DFT results

crystal & symmetry & observed & functional & r2SCAN volume at 300 K including vibrational effects [Å³/atom] \\
\hline
MgPd₂ & Pnma & - & r2SCAN, at 300 K with vibrations & 15.50 \\
ZrTi3N4 & Cmmm & - & r2SCAN, at 300 K with vibrations & 10.27 \\
L10 NiCu & - & - & r2SCAN, at 300 K with vibrations & 11.04 \\
Hf4GeSi3 & P21/m & - & r2SCAN, at 300 K with vibrations & 17.37 \\
D023-ZrGa3 & I4/mmm & - & r2SCAN, at 300 K with vibrations & 17.27 \\
yttrium tetraboride & P4/mbm & volume = 10.16 Å³/atom (diffraction) & r2SCAN, at 300 K with vibrations & 10.26 \\
Ti₄InC₂ & Cmcm & - & r2SCAN, at 300 K with vibrations & 14.02 \\
Fe₃Co₄Al & P4/mmm & - & r2SCAN, at 300 K with vibrations & 11.55 \\
Nb₂Rh & P4₂/mnm & - & r2SCAN, at 300 K with vibrations & 16.69 \\
zincblende beryllium monosulfide & F4̄3m & - & r2SCAN+rVV10, at 300 K with vibrations & 14.52 \\
WMo₃ & Pm3̄n & - & r2SCAN, at 300 K with vibrations & 16.03 \\
monoclinic NbTe2 & C2/m & volume = 26.20 Å³/atom (diffraction) & r2SCAN+rVV10, at 300 K with vibrations & 27.00 \\